DFT results

[hybrid DFT (HSE06)] In2Ga2BAs5 in I-4m2, Si substituting for B, 1 in 5: calculated widest gap near the Fermi level = 0.458 eV, calculated gap between filled and empty levels = 0.000 eV
[DFT-PBEsol] Sr2AlNbO6 in Fm-3m, H substituting for O, 1 in 24: calculated widest gap near the Fermi level = 3.093 eV, calculated gap between filled and empty levels = 0.000 eV
[HISS] LiCN4H2O, 2D slab: calculated widest gap near the Fermi level = 6.105 eV, calculated gap between filled and empty levels = 6.105 eV
[hybrid DFT (HSE06)] LiAlP2S6, Se substituting for P in a sheet, 1 in 8 (remark: doubtful): calculated widest gap near the Fermi level = 1.427 eV
[optPBE-vdW] PbZnTe2, neutral vacant Zn site in a sheet, 36-atom simulation cell: calculated widest gap near the Fermi level = 1.197 eV, calculated gap between filled and empty levels = 0.000 eV
[HLE16] Cu2SiO3 in Cmc21: calculated widest gap near the Fermi level = 2.393 eV, calculated gap between filled and empty levels = 2.393 eV
[SCAN0] Pb7S5SeTe in Cm: calculated widest gap near the Fermi level = 1.565 eV, calculated gap between filled and empty levels = 1.565 eV
[DFT-PBEsol] Ga6AlSb7 in R3: calculated widest gap near the Fermi level = 0.222 eV, calculated gap between filled and empty levels = 0.222 eV
[DFT-PBEsol] Rb2Li2ThO4 in C2/m: calculated widest gap near the Fermi level = 3.615 eV, calculated gap between filled and empty levels = 3.615 eV
[HISS] Ga8TeSe7 in P1, P on the Se site (site 3 of 7), site fraction 1/14: calculated widest gap near the Fermi level = 1.365 eV, calculated gap between filled and empty levels = 0.000 eV
[DD-r2SCANH] brownmillerite-type Ca2Al2O5, Zr on the Al site (4-fold site), site fraction 1/8: calculated widest gap near the Fermi level = 3.239 eV, calculated gap between filled and empty levels = 2.819 eV, net spin moment of the cell = 1 μB, largest spin moment on one atom = 0.403 μB
[DFT (r2SCAN)] Cd2HgZnS4 in Pm, P on the S site (next to 3 Cd and 1 Zn), 6.25% P-doped: calculated widest gap near the Fermi level = 1.083 eV, calculated gap between filled and empty levels = 0.000 eV
[DFT (r2SCAN)] Mg2SnSiAs4 in I-4: calculated widest gap near the Fermi level = 1.560 eV, calculated gap between filled and empty levels = 1.560 eV
[DD-r2SCANH] perovskite BaSnO3: calculated widest gap near the Fermi level = 3.568 eV, calculated gap between filled and empty levels = 3.568 eV [measured: band gap 3.1 eV (perovskite)]
[HSE12] Sc2In3GaN6 in P3m1: calculated widest gap near the Fermi level = 2.820 eV, calculated gap between filled and empty levels = 2.820 eV
[DD-PBE0] Li6S2Se in C2/m, As on the S site, site fraction 1/8: calculated widest gap near the Fermi level = 2.603 eV, calculated gap between filled and empty levels = 0.000 eV, net spin moment of the cell = 1 μB, largest spin moment on one atom = 0.345 μB
[r2SCAN+rVV10] Ca2SnO4 in Pbam, Ti substituting for Sn, 1 in 4: calculated widest gap near the Fermi level = 3.186 eV, calculated gap between filled and empty levels = 3.186 eV [measured: undoped Ca2SnO4 (Pbam): band gap 5.05 eV]
[HSE06+D3(BJ)] orthorhombic SiS2, Cu on the Si site, site fraction 1/12: calculated widest gap near the Fermi level = 2.622 eV, calculated gap between filled and empty levels = 0.808 eV, net spin moment of the cell = 1 μB, largest spin moment on one atom = 0.139 μB
[hybrid DFT (HSE06)] CaMnP2O7 in P-1, N substituting for O (site 7 of 7), 1 in 28 (remark: doubtful): calculated widest gap near the Fermi level = 2.462 eV
[DFT (r2SCAN)] MgInF5 in C2/c, neutral vacant F site (site 1 of 3), 28-atom simulation cell: calculated widest gap near the Fermi level = 3.371 eV, calculated gap between filled and empty levels = 0.675 eV
[HISS] Cu3Nb2O8 in P-1 (remark: not the ground state; doubtful): calculated widest gap near the Fermi level = 3.834 eV [measured: Cu3Nb2O8 (P-1): band gap 2.5 eV (film, 145 nm, 295 K, UV-vis absorption edge)]
[hybrid DFT (HSE06)] Ga8PAs7 in Fmm2, neutral As antisite on the Ga site (site 2 of 4), 32-atom simulation cell: calculated widest gap near the Fermi level = 0.555 eV, calculated gap between filled and empty levels = 0.555 eV
[r2SCAN+D3(BJ)] ZrGeSSe3 in Cmc21, Ta on the Zr site, site fraction 1/6: calculated widest gap near the Fermi level = 0.370 eV, calculated gap between filled and empty levels = 0.100 eV
[hybrid DFT (HSE06)] AgNi2AsO6 in R3, Pb on the Ag site, site fraction 1/4: calculated widest gap near the Fermi level = 0.879 eV, calculated gap between filled and empty levels = 0.000 eV, net spin moment of the cell = 11 μB, largest spin moment on one atom = 1.747 μB
[hybrid DFT (HSE06)] Al6P3AsSb2 in P3m1, neutral Sb antisite on the As site, 48-atom simulation cell: calculated widest gap near the Fermi level = 0.780 eV, calculated gap between filled and empty levels = 0.780 eV
[CAM-B3LYP] CaTiN2 in Pmmn, P on the N site (6-fold site), site fraction 1/16: calculated widest gap near the Fermi level = 4.439 eV, calculated gap between filled and empty levels = 4.439 eV
[r2SCAN+rVV10] BiSb3Se6 in Cm, Ge substituting for Sb (site 3 of 3), 1 in 9: calculated widest gap near the Fermi level = 0.222 eV, calculated gap between filled and empty levels = 0.000 eV
[DFT-PBEsol] Li2TlI3 in P-4m2, neutral native I interstitial, 48-atom simulation cell: calculated widest gap near the Fermi level = 1.519 eV, calculated gap between filled and empty levels = 0.086 eV
[DFT-PBEsol] Cs2Ni3S4 in Fmmm, neutral S interstitial, 36-atom cell: calculated widest gap near the Fermi level = 0.779 eV, calculated gap between filled and empty levels = 0.779 eV
[hybrid DFT (HSE06)] LiInW2O8 in C2/c, Na on the Li site, site fraction 1/4: calculated widest gap near the Fermi level = 4.649 eV, calculated gap between filled and empty levels = 4.649 eV
[DFT-PBEsol] In3Ga2AlN6 in R3, O on the N site (site 1 of 4), 16.7% O-doped: calculated widest gap near the Fermi level = 0.444 eV, calculated gap between filled and empty levels = 0.000 eV
[DFT-PBEsol] K2Cu2GeS4 in P2/c: calculated widest gap near the Fermi level = 1.301 eV, calculated gap between filled and empty levels = 1.301 eV [measured: K2Cu2GeS4 (monoclinic): band gap 2.3 eV (single crystal)]